Calculated properties

According to r2SCAN+rVV10, C5H6BrClN4 [C2/c, No. 15] has a volume of 10.8 Å³ per atom. In experiments on C5H6BrClN4 (C2/c), the volume is 11.18 Å³/atom (120 K, diffraction).
At the DFT (r2SCAN) level, Ti4Mn3Ru [Pmmm, No. 47] shows a volume of 14.0 Å³ per atom.
At the DFT (r2SCAN) level, La5Ge3 [I4/mcm, No. 140] shows a volume of 29.2 Å³ per atom.
According to r2SCAN+rVV10, Ag4CuSe4 [P1, No. 1] has a volume of 21.9 Å³ per atom.
According to DFT (r2SCAN), Ti2NiPtSn2 [Pm, No. 6] has a volume of 18.5 Å³ per atom.
According to r2SCAN+rVV10, Na3Bi3USe8 [R-3m, No. 166] has a volume of 28.0 Å³ per atom.
At the DFT (r2SCAN) level, Ba3MgPt2O9 [P-3m1, No. 164] shows a volume of 13.3 Å³ per atom.
According to DFT (r2SCAN), CuMn4InSe8 [F-43m] has a volume of 22.2 Å³ per atom.
According to DFT (r2SCAN), MnZn15 [P-6m2, No. 187] has a volume of 14.1 Å³ per atom.
According to r2SCAN+rVV10, Cs4CdBi2 [R-3m, No. 166] has a volume of 56.4 Å³ per atom.
At the DFT (r2SCAN) level, Mg8RuAg2 [Immm, No. 71] shows a volume of 19.1 Å³ per atom.
According to DFT (r2SCAN), TiRhCuGa [F-43m] has a volume of 13.8 Å³ per atom.
At the DFT (r2SCAN) level, ScZn2Ga3 [Cmmm] shows a volume of 16.3 Å³ per atom.
According to DFT (r2SCAN), Y2Zn2Sn [P4/mbm, No. 127] has a volume of 22.5 Å³ per atom.
According to r2SCAN+rVV10, K2CeUTe4 [P2/m, No. 10] has a volume of 37.4 Å³ per atom.
At the DFT (r2SCAN) level, Ca2IrGa2 [C2/c, No. 15] shows a volume of 21.6 Å³ per atom.
According to r2SCAN+rVV10, C12H12N2O3S [P-1, No. 2] has a volume of 9.5 Å³ per atom.
At the DFT (r2SCAN) level, VCo2Ni5 [Fmm2, No. 42] shows a volume of 10.8 Å³ per atom.
According to DFT (r2SCAN), CuAu [C2/m, No. 12] has a volume of 14.5 Å³ per atom. Measurements on CuAu (P4/mmm) find a volume of 14.39 Å³/atom (diffraction).
At the DFT (r2SCAN) level, K2MgWO2(PO4)2 [P1, No. 1] shows a volume of 14.1 Å³ per atom. Experimentally, K2MgWO2(PO4)2 (P1) has a volume of 14.05 Å³/atom (293 K, diffraction).
At the r2SCAN+U level, CsCr(CO3)2 [R-3, No. 148] shows a volume of 13.8 Å³ per atom.
At the r2SCAN+rVV10 level, RbTlSnBr4 [I4mm, No. 107] shows a volume of 39.0 Å³ per atom.
According to DFT (r2SCAN), Cs2W(O2)4 (cesium tetraperoxotungstate(VI)) [P2_1/c, No. 14] has a volume of 18.2 Å³ per atom.
According to DFT (r2SCAN), U3Ni3Sn4 [I-43d, No. 220] has a volume of 21.0 Å³ per atom. When it is measured, the volume is 20.44 Å³/atom (diffraction).
According to DFT (r2SCAN), CoNi2 [I4_1/amd, No. 141] has a volume of 10.6 Å³ per atom.
At the r2SCAN+rVV10 level, CoNb3Te8 [P-6m2, No. 187] shows a volume of 26.4 Å³ per atom.
According to r2SCAN+rVV10, C10H10ClN3O2S [Cc, No. 9] has a volume of 10.4 Å³ per atom.
At the DFT (r2SCAN) level, AcAlH6 [R-3m] shows a volume of 10.6 Å³ per atom.
At the DFT (r2SCAN) level, Li4Sc3AlSe8 [R-3m, No. 166] shows a volume of 20.2 Å³ per atom.
At the DFT (r2SCAN) level, cubic SrRuO3 [Pm-3m] shows a volume of 12.2 Å³ per atom. Experiment gives SrRuO3 (Pnma) a volume of 12.08 Å³/atom (diffraction).
At the DFT (r2SCAN) level, CsLiGa2H8 [R-3, No. 148] shows a volume of 15.2 Å³ per atom.
According to r2SCAN+rVV10, C9H13NOS2 [P2_1/m, No. 11] has a volume of 9.3 Å³ per atom.